DFT results

| Crystal | Space group | System | Theory | Remark | Result | measured |
|---|---|---|---|---|---|---|
| strontium trisulfide | P-421m | - | vdW-DF3-opt2 | - | lowest optical phonon at the zone centre (negative if imaginary) 90.59 cm⁻¹ | - |
| Ga2Al4Sb3As3 | P3m1 | - | LDA | - | formation energy -0.3 eV per atom | - |
| Rb2TiBrCl5 | I4mm | uniaxially strained by +2.25% along [110], zero transverse strain | PET-OMat-S (machine-learned potential) | - | energy relative to the unstrained cell 0.709 meV/atom; uniaxial stress, positive in tension 0.317 GPa | - |
| Ca2Ir2Al | Immm | uniaxially strained by +1.5% along [001], zero transverse strain | PBEsol | - | density of states within about 0.2 eV of the Fermi level 0.474 states/eV per atom; energy relative to the unstrained cell 1.701 meV/atom; uniaxial stress, positive in tension 1.814 GPa | - |
| YScIn2N4 | I-4m2 | - | PBEsol | - | median energy of the optical transitions 4.733 eV | - |
| Mn2PtNiN | P4/mmm | at 10 GPa | HSE06 | - | density of states within about 0.2 eV of the Fermi level 0.168 states/eV per atom; spin polarisation near the Fermi level -24.95 %; shear modulus (Hill average) 113.4 GPa; Young's modulus (Hill average) 290.4 GPa; elastic constant C11 384.7 GPa; elastic constant C12 140.2 GPa | - |
| MgLaYAl | P42/mmc | - | HSE06 | - | density of states within about 0.4 eV of the Fermi level 0.606 states/eV per atom | - |
| HfTiZr2O8 | C2 | - | r2SCAN+D3(BJ) | - | density 5.593 g/cm³; mean distance to the nearest neighbour 2.031 Å; lattice constant a 9.085 Å; lattice constant b 6.368 Å; lattice constant c 5.510 Å; β of the conventional cell 90.39 ° | - |
| Au5Zn4Pb | P4/mmm | - | PBEsol | - | lowest optical phonon at the zone centre (negative if imaginary) 25.71 cm⁻¹ | - |
| Fe2MnPd | Fm-3m | at 10 GPa | HSE06 | - | density of states within about 0.2 eV of the Fermi level 0.493 states/eV per atom; spin polarisation near the Fermi level -54.01 %; largest spin moment on one atom 3.531 μB | - |
| zirconium dodecaboride | Fm-3m | biaxial ε_∥ = +2.4%, (111) plane | r2SCAN | - | lattice constant a 7.500 Å; density 3.480 g/cm³; mean distance to the nearest neighbour 1.788 Å; shortest distance from Zr to its first shell of neighbours 2.765 Å; longest distance from Zr to its first shell of neighbours 2.806 Å; strain normal to the (111) plane -0.434 % | unstrained ZrB12 (cubic, Fm-3m): a = 7.408 Å, density 3.63 g/cm³ |
| Ag2Al | Pmmn | biaxial ε_∥ = -0.5%, (001) plane | r2SCAN | - | volume 17 Å³ per atom | - |
| PtAu8 | I4/mmm | - | PBEsol | without LO-TO splitting | highest zone-center phonon 140 cm⁻¹ | - |
| GaB3N2P2 | - | 2D form, uniaxially strained in-plane by -1%, normal to a shortest lattice vector | HSEsol | - | calculated smallest direct gap 3.109 eV | - |
| ZrTiVN3 | P-3m1 | P-3m1 atomic arrangement with 33% mixed pairs | rSCAN | - | density of states within about 0.4 eV of the Fermi level 0.539 states/eV per atom | - |
| Sr3SiO | Pnma | biaxial ε_∥ = -2.4%, (001) plane | MACE-MPA-0 (machine-learned potential) | - | volume 25 Å³ per atom | unstrained Sr3SiO (Pnma): volume 25.54 Å³/atom (diffraction) |
| Ba2AgLiTe2F2 | P-4m2 | - | SevenNet-l3i5 (machine-learned potential) | - | shear modulus (Hill average) 16.52 GPa; Young's modulus (Hill average) 43.36 GPa; elastic constant C11 70.92 GPa; elastic constant C12 21.92 GPa; elastic constant C13 29.17 GPa; elastic constant C33 48.06 GPa | - |
| sodalite-type Sr4Al6O12Te | - | - | rMS-RPBEl | doubtful: it includes the strain energy of another functional's geometry | formation energy -2.9 eV per atom | - |
| NaCaLuH6 | P-6 | ε_biax = +1.6% in the (11-20) plane, all other strains zero | HSE06 | doubtful | electron effective mass 1.02 electron masses | - |
| GaAlSe2 | P-6m2 | -3% biaxial strain in the (0001) plane, other dimensions held | DD-r2SCANH | - | calculated smallest direct gap 3.446 eV; median energy of the optical transitions 6.470 eV | - |
| Ru3Co4Sn2 | P-3m1 | - | AM05+SOC | not the ground state | magnetic moment 0.3 μB per atom | - |
| Ba2Ni2Pd2Sb3 | I-4m2 | - | PET-OMat-S (machine-learned potential) | - | shear modulus (Hill average) 24.65 GPa; Young's modulus (Hill average) 65.59 GPa; elastic constant C11 99.26 GPa; elastic constant C12 35.17 GPa; elastic constant C13 52.74 GPa; elastic constant C33 105.4 GPa | - |
| WAu3 | Pmmn | uniaxially strained by +1.5% along [010], zero transverse strain | HSE12 | - | density of states within about 0.2 eV of the Fermi level 0.697 states/eV per atom | - |
| Nb2MnCu9 | P4/mmm | fixed Nb2MnPt9 cell | PBEsol | - | magnetic moment 0.4 μB per atom | - |